First-principles data

Crystal; Space group; Theory; Remark; Result; observed
LaRhAl4Si2; No. 123; DFT-PBEsol; -; "elastic constant C33 184.1 GPa; elastic constant C44 69.12 GPa; Poisson's ratio (Hill average) 0.286; longitudinal speed of sound in a polycrystal 6.146 km/s; transverse speed of sound in a polycrystal 3.363 km/s; elastic Debye temperature 427.1 K"; Debye temperature 414 K (tetragonal, isostructural to EuRhAl4Si2, single crystal, calorimetric, heat capacity)
WMo2S4Se2; No. 156; DFT (r2SCAN); doubtful: it includes the strain energy of another functional's geometry; energy of formation -0.84 eV/atom; -
Co2Sn3; No. 164; hybrid DFT (HSE06); doubtful: it includes the strain energy of another functional's geometry; energy of formation 0.24 eV/atom; -
ordered Mg0.5Hg0.25Zn0.25Se0.25Te0.75; No. 25; DFT-PBEsol; -; volume 30.6 Å³/atom; -
stannite-type Cu2HgSiTe4; -; evGW@r2SCAN; -; calculated band gap 0.55 eV; -
VNi2Si; No. 11; DFT (r2SCAN); -; "density 7.125 g/cm³; mean distance to the nearest neighbour 2.340 Å; lattice constant a 4.905 Å; lattice constant b 3.726 Å; lattice constant c 5.195 Å; β of the conventional cell 105.4 °"; -
Fe5BSi2; No. 140; PET-OMat-S (machine-learned potential); -; bulk modulus 181 GPa; -
Zr4Ag3Au5; No. 107; DFT-PBEsol; -; volume 18.6 Å³/atom; -
SbAuF6; Fm-3m; DFT (r2SCAN); -; volume 20.6 Å³/atom; -
TlBiS; No. 12; HSE06+D3(BJ); -; calculated band gap 0.00 eV; -
GdTiO3; P63/mmc; MACE-MPA-0 (machine-learned potential); -; volume 13.2 Å³/atom; -
Mo2Ru3IrCo2; Pmm2; SevenNet-0 (machine-learned potential); -; volume 13.7 Å³/atom; -
C5H13Cl3N2Mn; No. 4; rVV10; -; net moment 0.21 μB/atom; -
Nb3MoRu2; No. 123; rVV10; -; calculated band gap 0.00 eV; -
VMoP2; No. 156; MS2; -; calculated band gap 0.00 eV; -
Na2ZrF6; P-31m; DFT-PBEsol; -; "lattice constant a 5.505 Å; lattice constant c 4.807 Å; density 3.306 g/cm³; mean distance to the nearest neighbour 2.081 Å"; -